DFT results

TiNb<sub>2</sub>Al<sub>9</sub> (space group Fmmm, no. 69), at 5 GPa / DFT-r2SCAN (remark: without LO-TO splitting) / highest optical phonon frequency at Γ 407 cm-1
Co<sub>2</sub>NiAl (space group P4/mmm, no. 123) / BEEF-vdW (remark: without LO-TO splitting) / highest optical phonon frequency at Γ 339 cm-1
LaInS2 (space group Amm2) / PET-OMAD-S (machine-learned potential) (remark: without LO-TO splitting) / highest optical phonon frequency at Γ 256 cm-1
CsSrIrH6 (space group F-43m) / DFT-PBEsol (remark: without LO-TO splitting) / highest optical phonon frequency at Γ 1992 cm-1
TaRu<sub>2</sub>Al (space group Fm-3m, no. 225), on the lattice of TaCo2Al / BEEF-vdW (remark: without LO-TO splitting) / highest optical phonon frequency at Γ 363 cm-1
rock-salt cadmium monosulfide, +1% biaxial strain in the (110) plane, other dimensions held / rVV10 (remark: without LO-TO splitting) / highest optical phonon frequency at Γ 116 cm-1; vs lab value: CdS (F-43m): highest zone-centre phonon = 246 cm⁻¹ (film, 4.1 nm, 100 K, in situ resonant Raman)
HfZr<sub>2</sub>Se<sub>3</sub>Te<sub>3</sub> (space group P3m1, no. 156), at 4.5 GPa / r2SCAN+D3(BJ) (remark: without LO-TO splitting) / highest optical phonon frequency at Γ 261 cm-1
BaAuAlGe2 (space group I4mm) / DFT-PBEsol (remark: without LO-TO splitting) / highest optical phonon frequency at Γ 285 cm-1
In2BiSe (space group R-3m) / DFT-HSE06 (remark: without LO-TO splitting) / highest optical phonon frequency at Γ 113 cm-1
Ba<sub>2</sub>Nb<sub>2</sub>O<sub>7</sub> (space group C2/m, no. 12), at 16 GPa / DFT-HSE06 (remark: without LO-TO splitting) / highest optical phonon frequency at Γ 880 cm-1
La<sub>2</sub>PtZnN (space group P4/mmm, no. 123) / PET-OMat-S (machine-learned potential) (remark: without LO-TO splitting) / highest optical phonon frequency at Γ 567 cm-1
ordered Mo<sub>0.75</sub>W<sub>0.25</sub>Se<sub>3</sub> (space group P-1, no. 2) / DFT-PBEsol (remark: without LO-TO splitting) / highest optical phonon frequency at Γ 284 cm-1
CrPt<sub>2</sub>Ni<sub>2</sub> (space group C2/m, no. 12), on the lattice of WPt2Ni2 / DFT-PBEsol (remark: without LO-TO splitting) / highest optical phonon frequency at Γ 215 cm-1
Al4GeSiO10 (space group Amm2) / rigid-ion Morse (force field) (remark: doubtful: it relaxed to a cell whose proportions differ from the given one's by over 8%; without LO-TO splitting) / highest optical phonon frequency at Γ 971 cm-1
Sr<sub>2</sub>CrNbO<sub>6</sub> (space group C2/m, no. 12) / DFT-r2SCAN (remark: not the ground state; without LO-TO splitting) / highest optical phonon frequency at Γ 829 cm-1
dizinc stannate (space group I-42m, no. 121) / DFT-r2SCAN (remark: without LO-TO splitting) / highest optical phonon frequency at Γ 677 cm-1; vs lab value: Zn2SnO4 (inverse spinel, Fd-3m): highest zone-centre phonon = 667 cm⁻¹ (ceramic, 300 K, Raman spectroscopy)
Mo<sub>2</sub>RhCu (space group Pmmm, no. 47) / DFT-r2SCAN (remark: without LO-TO splitting) / highest optical phonon frequency at Γ 240 cm-1
Ti<sub>3</sub>C (space group R-3c, no. 167), on the lattice of Ti3O / DFT-r2SCAN (remark: without LO-TO splitting) / highest optical phonon frequency at Γ 661 cm-1
NiAuBi<sub>3</sub> (space group P2<sub>1</sub>/m, no. 11), +2.25% shear strain between [010] and [001] / DFT-PBEsol (remark: without LO-TO splitting) / highest optical phonon frequency at Γ 213 cm-1
CaSnC<sub>4</sub>N<sub>4</sub>S<sub>4</sub> (space group C2, no. 5) / DFT-r2SCAN (remark: without LO-TO splitting) / highest optical phonon frequency at Γ 2127 cm-1
MnO (space group P63mc) / MACE-MPA-0 (machine-learned potential) (remark: not the ground state; without LO-TO splitting) / highest optical phonon frequency at Γ 352 cm-1; vs lab value: MnO (Fm-3m): highest zone-centre phonon = 267 cm⁻¹ (295 K, infrared reflectivity)
Mg<sub>2</sub>CoSn (space group P6<sub>3</sub>/mmc, no. 194), +2% uniaxial strain along [11-20], other dimensions held / SevenNet-0 (machine-learned potential) (remark: without LO-TO splitting) / highest optical phonon frequency at Γ 285 cm-1
BaPb3S4 (space group Cmmm) / DFT-r2SCAN (remark: without LO-TO splitting) / highest optical phonon frequency at Γ 251 cm-1
HfTi<sub>2</sub>GaB (space group P4/mmm, no. 123) / PET-OMat-S (machine-learned potential) (remark: without LO-TO splitting) / highest optical phonon frequency at Γ 689 cm-1